DFT results

Compound; Symmetry; System; Method; Remark; Result; expt.
B6P; R-3m; -; r2SCAN meta-GGA; -; cell volume per atom 8.7 Å³/atom; -
Ti2AlC MAX phase; P63/mmc; +1.5% biaxial strain in the (0001) plane; DFT (PBEsol); -; "ρ_ab (phonon-limited, 300 K) 8.907 μΩ cm; phonon contribution to the c-axis resistivity at 300 K 35.24 μΩ cm; λ 0.156; electronic MFP λ_e (T = 300 K) 15.28 nm"; unstrained Ti2AlC (P63/mmc): resistivity 22.7 μΩ cm (ceramic), resistivity 36 μΩ cm (295 K)
tetragonal rutile SnO2; -; Pnnm starting model; rSCAN; -; energy relative to the rutile phase 0.000 meV per atom; -
WHfC2; P-6m2; -; r2SCAN meta-GGA; -; "basal-plane ρλ 10.94 10⁻¹⁶ Ω m²; ρλ product along [001] 16.23 10⁻¹⁶ Ω m²"; -
Pt2Si; I4/mmm; +1.5% biaxial strain in the (001) plane; DFT (PBEsol); -; "lattice parameter a 3.987 Å; length of lattice vector c 5.841 Å; D_calc 14.96 g/cm^3; average distance from each atom to its closest neighbor 2.471 Å; d_min(Pt–first shell) 2.471 Å; distance from platinum to the furthest atom in its first coordination sphere 2.920 Å"; unstrained Pt2Si (I4/mmm): a = 3.933, c = 5.91 Å, density 16.268 g/cm³ (X-ray)
NiB; Cmcm; (100) biaxial strain, ε = -3.6%; DFT-LDA; -; computed VBM–CBM gap 0.00 eV; unstrained NiB (Cmcm): band gap 0 eV (metallic, no gap)
zinc-blende AlP; F-43m; at 6 GPa; PBEsol on HSE06 bands+SOC; -; "electron mobility averaged over all directions at 300 K 618.5 cm2/V·s; one-third of the trace of the hole mobility tensor at 300 K 100.6 cm2/V·s"; AlP (zincblende, F-43m) at ambient pressure: electron mobility 80 cm²/(V s) (300 K, intrinsic)
V2TaNbC4; P4/mmm; -; DFT (PBEsol); -; min. optical phonon freq. at Γ (imag. as negative) 124.3 cm-1; -
TiTaSi2; P4/mmm; -; DFT (PBEsol); doubtful: the cell is unstable against strain in DFT; "elastic stiffness coefficient c11 287.8 GPa; elastic stiffness coefficient c12 76.36 GPa; elastic stiffness coefficient c13 130.4 GPa; elastic stiffness coefficient c33 274.2 GPa; elastic stiffness coefficient c44 59.49 GPa"; -
InP; -; -; DFT (PBEsol); -; cell volume per atom 25.3 Å³/atom; volume 25.41 Å³/atom (diffraction)
MgPb2S2Se; I4/mmm; -; r²SCAN+rVV10; doubtful: it includes the strain energy of another functional's geometry; enthalpy of formation -0.95 eV per atom; -
cubic V3Si; -; -; PET-OMAD-S (machine-learned potential); without LO-TO splitting; highest Γ-point phonon frequency 353 cm-1; -
rock-salt ScN; Fm-3m; (001) biaxial strain, ε = +0.75%; DFT (PBEsol); -; cell volume per atom 11.3 Å³/atom; unstrained ScN (Fm-3m): volume 10.94 Å³/atom (diffraction)
BN; F-43m; (001) biaxial strain, ε = -1.5%; GW (G₀W₀@PBE); -; computed min. direct gap 11.06 eV; BN (hexagonal (layered), P63/mmc): smallest direct gap 6.42 eV (film, 300 K, photocurrent excitation spectroscopy)
Ti2CGa MAX phase; P63/mmc; -; vdW-DF-C09; -; computed VBM–CBM gap 0.00 eV; -
ScPbS2; P4/mmm; -; DFT (PBEsol); -; bulk modulus B 75 GPa; -
ordered ZnS0.5Te0.5; P-4m2; (001) in-plane biaxial strain of +3%, no out-of-plane cell relaxation; Stillinger-Weber (force field); -; "strain energy per atom 25.90 meV per atom; avg. in-plane stress (+ = tension) 5.166 GPa"; -
rock-salt CaS; Fm-3m; +1.6% biaxial strain in the (001) plane; MACE-MPA-0 (machine-learned potential); -; "strain energy per atom 4.820 meV per atom; avg. in-plane stress (+ = tension) 1.981 GPa"; -
Cs2SnI6 double perovskite; -; -; PET-MAD-S 1.6 (machine-learned potential); -; "longitudinal wave speed c_L in a polycrystal 1.843 km/s; S-wave velocity of the polycrystalline material 0.975 km/s; Debye temperature (elastic) 91.28 K"; -
Zr2Mo2CN; I-4m2; -; r2SCAN meta-GGA; doubtful; intraband plasma energy for polarisation parallel to the basal plane 3.390 eV; -
Ta3AlC; Pm-3m; -; SevenNet-l3i5 (machine-learned potential); -; enthalpy of formation -0.36 eV per atom; -
GaAs; -; -; PET-OMat-S (machine-learned potential); -; cell volume per atom 23.8 Å³/atom; volume 22.59 Å³/atom (diffraction)
ordered Mg0.5Zn0.5O; P4/mmm; -; PBEsol+D3(BJ); -; mixing energy relative to MgO and ZnO in the Fm-3m structure -7.326 meV per atom; -
SrCdSi; P-6m2; -; DFT (PBEsol); -; "D_calc 4.830 g/cm^3; average distance from each atom to its closest neighbor 2.856 Å; lattice parameter a 4.439 Å; length of lattice vector c 4.596 Å; ⟨d_NN⟩ (Cd site, 3-fold coordination) 2.563 Å"; -